{"formula": "SnSi5Ge6", "sg": "C2", "xc": "SevenNet-l3i5 (machine-learned potential)", "remark": "without LO-TO splitting", "highest zone-center phonon [cm⁻¹]": 348}
{"formula": "θ-CuGa2", "sg": "P4/mmm", "case": "-0.75% biaxial strain in the (001) plane", "xc": "DFT (PBEsol)", "lattice constant a [Å]": 2.788, "lattice constant c [Å]": 5.752, "density [g/cm³]": 7.540, "mean distance to the nearest neighbour [Å]": 2.505, "shortest distance from Ga to its first shell of neighbours [Å]": 2.477, "longest distance from Ga to its first shell of neighbours [Å]": 2.788, "expt.": "unstrained CuGa2 (tetragonal, P4/mmm): a = 2.83, c = 5.84 Å (cell with 3 atoms)"}
{"formula": "TiWCr2C2", "sg": "P4mm", "case": "-0.75% uniaxial strain along [110]", "xc": "vdW-DF-cx", "density of states within about 0.2 eV of the Fermi level [states/eV per atom]": 0.598}
{"formula": "YTe", "sg": "P-6m2", "case": "+2.25% biaxial strain in the (0001) plane, other dimensions held", "xc": "DFT (PBE)", "density of states within about 0.2 eV of the Fermi level [states/eV per atom]": 1.400, "mean Fermi velocity [10⁵ m/s]": 2.598, "energy relative to the unstrained cell [meV/atom]": 10.46, "mean in-plane stress, positive in tension [GPa]": 2.568}
{"formula": "Zn", "sg": "Fmmm", "xc": "r2SCAN meta-GGA", "volume [Å³ per atom]": 15, "expt.": "Zn (P63/mmc): volume = 15.21 Å³/atom (diffraction)"}
{"formula": "RbNaAu6S4", "sg": "Cm", "xc": "DFT (PBEsol)", "electron effective mass [electron masses]": 0.35}
{"formula": "CaHgF4", "sg": "Cmmm", "xc": "PBE0", "calculated band gap [eV]": 5.2}
{"formula": "TiMoSi", "sg": "F-43m", "xc": "r2SCAN meta-GGA", "density [g/cm³]": 5.399, "mean distance to the nearest neighbour [Å]": 2.580, "lattice constant a [Å]": 5.958, "mean distance from the Si site to its 4 nearest neighbours [Å]": 2.580}
{"formula": "HfSnP2Br2", "sg": "Pm", "xc": "DFT (PBEsol)", "calculated band gap [eV]": 0.0}
{"formula": "VS2", "case": "sheet, uniaxial strain of +1.5% parallel to the shortest primitive vector", "xc": "DFT-LDA", "density of states within about 0.2 eV of the Fermi level [states/eV per atom]": 0.926, "spin polarisation near the Fermi level [%]": -7.47, "largest spin moment on one atom [μB]": 0.209}
{"formula": "MgZnSe2", "sg": "P3m1", "case": "P3m1 chemical order, 38% hetero-pairs", "xc": "MACE-MPA-0+D3(BJ) (machine-learned potential)", "formation energy [eV per atom]": -1.0}
{"formula": "Ba2ZrTiO6", "sg": "Pmm2", "xc": "AM05", "calculated band gap [eV]": 2.2, "expt.": "Ba2ZrTiO6 (alloy, Pm-3m): band gap = 3.3 eV (diffuse reflectance)"}